A Pb-on-Sn substitution (Pb(Sn)) in LiScPdSn (F-43m) (substituted fraction x = 1/8) was studied in vdW-DF (remark: doubtful: it includes the strain energy of another functional's geometry), where its substitutional energy equals 0.73 eV. Within r2SCAN+D3(BJ)+SOC, a La-on-Hf substitution (La(Hf)) (site 1 of 2) in Hf2ZrTaS8 (P2/m) (substituted fraction x = 1/4) is found to have a near-Fermi-level density of states (DOS, window half-width ≈ 0.4 eV) of 0.354 states/eV per atom. A Cl-on-O substitution (Cl(O)) (site 1 of 2) in LiBC2O4F2 (Cmcm) (substituted fraction x = 1/16) was studied in HSE06, where its calculated width of the largest electronic gap close to E_F equals 3.063 eV, its calculated highest occupied to lowest unoccupied eigenvalue gap equals 2.306 eV, its total spin magnetic moment of the cell equals 1 μ_B and its largest on-site spin moment equals 0.195 μ_B. When undoped HfO2 (P21/c) is measured, the band gap is 5.9 eV. Within r2SCANh, an As-on-O substitution (As(O)) (3-fold site) in baddeleyite-type hafnium(IV) oxide (substituted fraction x = 1/16) is found to have a calculated width of the largest electronic gap close to E_F of 1.784 eV, a calculated highest occupied to lowest unoccupied eigenvalue gap of 1.784 eV, a total spin magnetic moment of the cell of 1 μ_B and a largest on-site spin moment of 0.426 μ_B. A P-on-O substitution (P(O)) (1-fold site) in orthorhombic divanadium pentoxide (Pmmn) (substituted fraction x = 1/20) was studied in r²SCAN, where its total spin magnetic moment of the cell equals 5 μ_B. Within r²SCAN, a neutral Sb-on-In antisite (Sb(In)) in Ni6In2SnSb (P-6m2) (30-atom supercell) is found to have a near-Fermi-level density of states (DOS, window half-width ≈ 0.4 eV) of 0.562 states/eV per atom. The (100) face of Sr2Ag2In (C2/c) (thickness t = 5.1 Å) was studied in HSE06, where its near-Fermi-level density of states (DOS, window half-width ≈ 0.2 eV) equals 0.581 states/eV per atom. Within rVV10, a Mo-on-W substitution (Mo(W)) (next to 2 S and 4 Se) in TaW3S5Se3 (Pm) (substituted fraction x = 1/6) is found to have a substitutional energy of -0.34 eV. A Nb-on-Hf substitution (Nb(Hf)) (site 1 of 2) in Hf4C2SbAs (P-6m2) (substituted fraction x = 1/16) was studied in r²SCAN (remark: doubtful), where its unit-cell edge length c equals 13.08 angstrom. Within PBEsol, the (101) face of Ca4Ga2N (I4_1/amd) (thickness t = 9.3 Å) is found to have an electron work function of 2.40 eV. Within GAM, an In-on-Pd substitution (In(Pd)) (4-fold site) in Sr2PtPd3Si4 (C222) (substituted fraction x = 1/9) is found to have a near-Fermi-level density of states (DOS, window half-width ≈ 0.4 eV) of 0.453 states/eV per atom. A B-on-C substitution (B(C)) (9-fold site) in TiCrC (P-62m) (substituted fraction x = 1/9) was studied in r²SCAN, where its spin polarization ratio near the Fermi energy equals -37.93 %, its total spin magnetic moment of the cell equals 11.65 μ_B and its largest on-site spin moment equals 1.473 μ_B. The (010) surface of MnPdTe4 (C2/m) (8.0 Å film) was studied in HLE17, where its near-Fermi-level density of states (DOS, window half-width ≈ 0.2 eV) equals 0.491 states/eV per atom, its spin polarization ratio near the Fermi energy equals 27.33 % and its largest on-site spin moment equals 4.023 μ_B. A N-on-S substitution (N(S)) (site 5 of 7) in Cd2Zn5S7 (R3m) (substituted fraction x = 1/21) was studied in r²SCAN (remark: doubtful: the moment doesn't fit the electron count, so bands are partly filled on this k-mesh), where its calculated width of the largest electronic gap close to E_F equals 1.856 eV and its calculated highest occupied to lowest unoccupied eigenvalue gap equals 0.000 eV. The (010) face of Zr5In (Cmmm) (thickness t = 6.8 Å) was studied in LDA (remark: doubtful: it includes the strain energy of another functional's geometry), where its surface energy σ equals 1.94 J m⁻². HfTi4MoN6 (C2/m) was studied in r²SCAN, where its a equals 10.09 angstrom, its b equals 3.031 angstrom, its unit-cell edge length c equals 8.647 angstrom, its volumetric mass density equals 7.621 g/cm3, its average distance from each atom to its closest neighbor equals 2.096 angstrom and its angle β between the conventional lattice vectors a and c equals 115.0 degrees. Within r2SCAN+SOC, C substituting for N in Ti4BN2 (Cmcm) (1 in 12) (remark: doubtful: it includes the strain energy of another functional's geometry) is found to have a substitutional energy of 2.00 eV. A W-on-Ta substitution (W(Ta)) in TaIrSi (Pnma) (substituted fraction x = 1/8) was studied in TM (remark: doubtful: it includes the strain energy of another functional's geometry), where its substitutional energy equals 1.38 eV. Within r²SCAN, ordered Mg0.5Cd0.5Se0.75Te0.25 (R3m) is found to have a volume per atom of 29.1 Å³/atom. V2WRh (P4/mmm) was studied in PBEsol, where its E_f equals -0.20 eV atom⁻¹. Within r²SCAN, the neutral Ru vacancy (V(Ru)) in Nb6RuIn (Pm-3) (32-atom cell, chemical potentials of the pure elements) is found to have an E_f of 4.55 eV. Experiment gives the (001) surface of TiO2 (P42/mnm) an ionisation energy of 7.36 eV (single crystal, (001) face, photoelectron spectroscopy). The (001) surface of rutile TiO2 (P42/mnm) (4.4 Å film) was studied in r²SCAN, where its valence band maximum below the vacuum level equals 5.64 eV. Within HSE06, NaFeAlH6 (P312) is found to have a calculated width of the largest electronic gap close to E_F of 3.507 eV and a calculated highest occupied to lowest unoccupied eigenvalue gap of 3.507 eV. ScHI2 (Cmcm) was studied in HSE06+D3, where its volume per atom equals 24.1 Å³/atom. Within r²SCAN, Au2Ag (I4/mmm) is found to have a near-Fermi-level density of states (DOS, window half-width ≈ 0.4 eV) of 0.264 states/eV per atom. Within PBEsol, potassium sulfhydrate (R3m) is found to have an a of 4.918 angstrom and a unit-cell edge length c of 9.594 angstrom. Within r2SCAN+D3(BJ), the neutral Al vacancy (V(Al)) in a sheet of AlGeTe3 (40-atom cell, chemical potentials of the pure elements) (remark: doubtful: it includes the strain energy of another functional's geometry) is found to have an E_f of 3.53 eV. A (10-11) film of Ta6Al7 (about 13 Å thick, with Ge for the outermost Al) was studied in HISS, where its calculated energy gap equals 0.00 eV. Mg2SnGe2O8 (C2/m) was studied in HSE12s (remark: doubtful: it includes the strain energy of another functional's geometry), where its formation energy referenced to the C2/m phases of Mg2Ge3O8 and Mg2Sn3O8 equals 24.69 meV atom⁻¹. A substitutional Cr dopant (Cr(Ti)) (11-fold site) in omega-phase titanium (substituted fraction x = 1/36) was studied in MACE-MPA-0 (machine-learned potential), where its substitutional energy equals 0.65 eV. Neutral F in an interstitial position (F(i)) in cubic perovskite strontium metasilicate (40-atom supercell) was studied in r²SCAN, where its total spin magnetic moment of the cell equals 1 μ_B and its largest on-site spin moment equals 0.437 μ_B. Ir substituting for Co in MgCoGe (P4/nmm) (1 in 8) was studied in r²SCAN, where its a equals 3.887 angstrom, its unit-cell edge length c equals 6.125 angstrom, its mean dopant-site bond length (CN = 4) equals 2.461 angstrom and its ΔV/V (per-atom volumes) equals 1.771 %.